Simulation summary

Crystal & Symmetry & Method & Remark & Bulk/shear modulus ratio & Compressional wave velocity [km s⁻¹] & S-wave velocity VS [km s⁻¹] & Average sound velocity [km s⁻¹] & Debye temperature [K] & Minimum lattice thermal conductivity κ_min [W/(m·K)] & experiment \\
\hline
Cl3NdO12 & P6_3/m, #176 & r2SCAN meta-GGA & - & 1.90 & 3.95 & 2.19 & 2.44 & 303 & 0.81 & - \\
SrRu2GeN & Cmcm & r2SCAN meta-GGA & metallic, and in good metals electrons carry most of the heat & 2.32 & 5.52 & 2.89 & 3.23 & 379 & 0.98 & - \\
MnNiP2 & Pmc21 & r2SCAN meta-GGA & metallic, and in good metals electrons carry most of the heat & 0.94 & 6.09 & 4.04 & 4.42 & 573 & 1.5 & - \\
N2O3Zr3 & Cmcm, #63 & r2SCAN meta-GGA & - & 2.47 & 7.47 & 3.83 & 4.29 & 526 & 1.4 & - \\
NiS8Ta4 & P6_3/mmc, #194 & r2SCAN meta-GGA & metallic, and in good metals electrons carry most of the heat & 1.39 & 4.70 & 2.85 & 3.15 & 359 & 0.85 & - \\
Cu6NbSe8Ta & F-43m, #216 & r2SCAN meta-GGA & - & 1.54 & 3.47 & 2.05 & 2.27 & 238 & 0.52 & - \\
Ag2O4Se & Fddd, #70 & r2SCAN meta-GGA & - & 8.09 & 3.58 & 1.17 & 1.33 & 161 & 0.55 & - \\
BaK2Mo2O8 & R-3m, #166 & r2SCAN meta-GGA & - & 2.42 & 3.94 & 2.03 & 2.28 & 263 & 0.67 & - \\
Ba2ZnSbAs & P21/m & r2SCAN+rVV10 & - & 1.92 & 3.23 & 1.79 & 2.00 & 182 & 0.36 & - \\
full-Heusler MnNi2Sn & - & r2SCAN meta-GGA & metallic, and in good metals electrons carry most of the heat & 3.30 & 4.93 & 2.29 & 2.58 & 321 & 0.93 & - \\
perovskite KNiF3 & Pm-3m & r2SCAN+U & - & 1.86 & 6.10 & 3.41 & 3.80 & 481 & 1.3 & longitudinal speed of sound 6.049 km/s (cubic perovskite, 298 K, isotropic Hill average of measured single-crystal elastic constants, ultrasonic pulse), transverse speed of sound 3.382 km/s (perovskite, 298 K, Hill average of measured single-crystal constants, ultrasonic pulse), Debye temperature 479 K (295 K, from elastic constants, VRH average of room-temperature elastic constants of Rousseau et al.) \\
Ba3C3N3Ru & P6_3/m, #176 & r2SCAN meta-GGA & metallic, and in good metals electrons carry most of the heat & 2.88 & 3.95 & 1.93 & 2.16 & 231 & 0.56 & - \\